DFT results

B1 LaAs, +1% uniaxial strain along [111], other dimensions held by DFT-PBEsol => mean NN distance 3.065 Å, minimum first-shell distance around La 3.065 Å, longest La–neighbour distance in the first coordination sphere 3.065 Å
K2TaBiO6 (P4/mmm, no. 123) by DFT-PBEsol (remark: doubtful) => near-Fermi-level density of states (DOS, window half-width ≈ 0.2 eV) 0.211 states/eV per atom
ordered NiGe0.5Si0.5 (Pmn2_1, no. 31), +2% biaxial strain in the (001) plane by DFT-PBEsol (remark: doubtful) => strain energy per atom 8.356 meV/atom
MnTe (P6_3/mmc, no. 194) by DFT (LDA) (remark: doubtful) => near-Fermi-level density of states (DOS, window half-width ≈ 0.2 eV) 0.245 states/eV per atom
ordered Si0.5Ge0.5 (P3m1, no. 156) by DFT-PBEsol => calculated VBM–CBM gap 0.33 eV [measured: Si0.5Ge0.5 (alloy, amorphous): optical gap 1.45 eV (film, hydrogenated a-Si,Ge:H, about 50 at.% Ge, glow discharge, Tauc plot)]
VFeN2 (P-4m2, no. 115), -1% uniaxial strain along [100] by DFT-PBEsol => calculated VBM–CBM gap 0.00 eV
InAlPAs (P3m1) by DFT-PBEsol => mean atomic volume 24.0 A^3/atom
Ba3Mn2WO9 (P6_3/mmc, no. 194) by PBE+U => formation energy per atom -2.63 eV per atom
K2Si4O9 (P-1, no. 2), -1.6% uniaxial strain along [100] by DFT-PBEsol => strain energy per atom 0.962 meV/atom, applied uniaxial stress (σ > 0 for tension) -0.930 GPa
Mg2PBr, freestanding sheet by DFT-PBEsol (remark: without LO-TO splitting) => highest optical phonon frequency at Γ 425 1/cm
ZrGe3Si2N8 (Pm) by MACE-MPA-0 (machine-learned potential) => mean atomic volume 12.8 A^3/atom
CdZnO2 (P3m1), +1.5% biaxial strain in the (0001) plane by DFT-r2SCAN (remark: doubtful: it includes the strain energy of another functional's geometry) => strain energy per atom 9.553 meV/atom
CdCl2-type CdBr2 by SevenNet-0+D3(BJ) (machine-learned potential) => shear modulus (VRH average) 8.28 GPa, E_VRH 21.68 GPa, single-crystal elastic constant C11 44.31 GPa, single-crystal elastic constant C12 17.78 GPa, single-crystal elastic constant C13 9.67 GPa, single-crystal elastic constant C33 21.33 GPa
ordered GaP0.5Sb0.5 (R3m, no. 160) by DFT (LDA) => mean atomic volume 23.6 A^3/atom
Cr2Te3 (R-3), +3.6% uniaxial strain along [0001], other dimensions held by DFT-PBEsol (remark: doubtful) => near-Fermi-level density of states (DOS, window half-width ≈ 0.2 eV) 0.301 states/eV per atom, spin polarization near E_F 44.61 %
Ba2Zr6BCl17 (I4/m, no. 87), at 0.5 GPa by DFT-PBEsol => mean atomic volume 24.4 A^3/atom [measured: Ba2Zr6BCl17 (I4/m) at ambient pressure: volume 25.01 Å³/atom (diffraction)]
Rb2WCl6 (Fm-3m) by PET-OMat-S (machine-learned potential) => mean atomic volume 30.1 A^3/atom [measured: volume 27.42 Å³/atom (293 K, diffraction)]
Ag2Ni3 (R-3m) by DFT-PBEsol (remark: doubtful) => magnetization M 0.32 μ_B/atom
IrAl3 (Pm-3m, no. 221) by DFT-PBEsol => near-Fermi-level density of states (DOS, window half-width ≈ 0.2 eV) 0.269 states/eV per atom, shear modulus (VRH average) 65.57 GPa, E_VRH 173.8 GPa, single-crystal elastic constant C11 248.1 GPa, single-crystal elastic constant C12 124.7 GPa, single-crystal elastic constant C44 68.30 GPa
TiSiO4 (C2/m, no. 12), +3% uniaxial strain along [010] by DFT-PBEsol => mean atomic volume 10.1 A^3/atom
α-V2O5 (Pmmn, no. 59), +1% biaxial strain in the (100) plane, other dimensions held by DFT-PBE => calculated lowest direct bandgap 2.163 eV [measured: unstrained V2O5 (Pmmn): smallest direct gap 2.3 eV (powder, diffuse reflectance)]
ordered Sb2Se1.5Te1.5 (P-1, no. 2), +2% biaxial strain in the (001) plane by r²SCAN+D3(BJ) => strain energy per atom 5.798 meV/atom, mean in-plane stress σ_∥ (positive = tensile) 1.545 GPa
Pd2GeSi (Pmn21), -0.75% biaxial strain in the (001) plane by MACE-MPA-0 (machine-learned potential) => strain energy per atom 0.889 meV/atom, mean in-plane stress σ_∥ (positive = tensile) -1.238 GPa
ordered GaSe0.75S0.25 (P3m1, no. 156) by PET-OMat-S+D3(BJ) (machine-learned potential) => lowest Γ-point phonon frequency excluding acoustic modes (imaginary reported as negative) 18.91 1/cm
Co2SbVO6 (Cmcm, no. 63) by DFT-r2SCAN => largest local magnetic moment (spin contribution) 2.660 Bohr magnetons
oP10-FeB4, -3% biaxial strain in the (010) plane by DFT-PBEsol => calculated VBM–CBM gap 0.00 eV [measured: unstrained FeB4 (Pnnm): band gap 0 eV (a metal, no gap)]
Cs2AgGaCl6 (P-3m1), +2.4% uniaxial strain along [0001] by PW91 => CBM effective mass 0.75 m0
baddeleyite-type HfO2, at 9 GPa by WC => mean atomic volume 10.8 A^3/atom [measured: HfO2 (P21/c) at ambient pressure: volume 11.53 Å³/atom (diffraction)]
zinc-blende HgSe (F-43m, no. 216) by PBE+D3 => mean atomic volume 29.7 A^3/atom [measured: volume 27.98 Å³/atom (diffraction)]
Mg2Cd3HgTe6 (Cm, no. 8), +3% biaxial strain in the (100) plane by DFT-PBE => CBM effective mass 0.07 m0
Tl2CO3 (P6_3/mcm, no. 193) by DFT-PBEsol => CBM effective mass 0.34 m0
Ti2ZrMoSi4 (Pm, no. 6), +1.2% uniaxial strain along [100] by MACE-MPA-0 (machine-learned potential) => mean atomic volume 15.4 A^3/atom